zincblende cadmium sulfide by mBEEF → mean atomic volume 25.8 Å3/atom; vs observed: volume = 24.81 Å³/atom (diffraction)
monoclinic Au2Ag8InSb (gold silver indium antimonide) (space group C2/m, no. 12), 10 GPa by PBEsol → lowest optical-branch frequency at the BZ center (negative for an imaginary mode) 62.82 cm^-1
cubic Sr6SiO8 (space group Fm-3m, no. 225) by r2SCAN → ρ_calc 4.613 g/cc, mean distance to the closest neighbouring atom 2.211 Å, a-axis length 9.938 Å, average Si-site bond length (6 nearest neighbors) 1.898 Å
orthorhombic Cs2Rb2AuBr3 (cesium rubidium gold bromide) (space group Cmmm, no. 65) by PET-OMat-S (machine-learned potential) → compression modulus 10 GPa
orthorhombic intermetallic Co4Ni (space group Immm, no. 71) by PBEsol → total magnetic moment per atom 1.42 μ_B/atom
orthorhombic ZnCu2SiS2Se2 (space group Fmm2, no. 42), 6 GPa by HSE06 → calculated energy gap 2.25 eV
orthorhombic ordered HgSe0.75S0.25 (space group Amm2, no. 38) by r2SCAN (remark: without LO-TO splitting) → ω_max(Γ) 234 cm^-1
trigonal intermetallic Cr2FeIr9 (space group P-3m1, no. 164) by BLYP (remark: doubtful: it includes the strain energy of another functional's geometry) → ΔH_mix relative to FeIr3 (Pm-3m) and CrIr3 (Pm-3m) -2.207 meV/atom
orthorhombic intermetallic LaZnAl (space group Imm2, no. 44) by HSE12s → average DOS within approximately ±0.4 eV of the Fermi level 0.481 states/eV per atom
rhombohedral Cd3S2Se (space group R3m, no. 160) by HSE06 → calculated energy gap 1.73 eV
monoclinic ordered Cd0.25Hg0.75O (space group Pm, no. 6), biaxial ε_∥ = -1%, (010) plane by r²SCAN+D3(BJ) → a-axis length 3.441 Å, cell length b 5.309 Å, lattice constant c 6.772 Å, ρ_calc 10.63 g/cc, mean distance to the closest neighbouring atom 2.045 Å, shortest bond length from O to its first coordination sphere 2.004 Å
cubic intermetallic MgHfPtZn (space group F-43m, no. 216), biaxial ε_∥ = -0.75%, (001) plane by TM → average DOS within approximately ±0.2 eV of the Fermi level 0.435 states/eV per atom, avg. Fermi velocity v_F 4.211 10⁵ m/s, energy relative to the unstrained structure 0.665 meV/atom, mean biaxial stress (tension positive) -0.747 GPa
orthorhombic SnHgAg2S2Se2 (space group Fmm2, no. 42) by HISS+SOC → mean atomic volume 26.1 Å3/atom
HgGaI4 (space group P-1) by r²SCAN+D3(BJ) (remark: without LO-TO splitting) → ω_max(Γ) 245 cm^-1
cubic intermetallic ZrNi2In (space group Fm-3m, no. 225), in the TiNi2In lattice by PBEsol (remark: without LO-TO splitting) → ω_max(Γ) 242 cm^-1
monoclinic K2CdBr4 (potassium cadmium bromide) (space group C2/m, no. 12) by r2SCAN → mean atomic volume 31.9 Å3/atom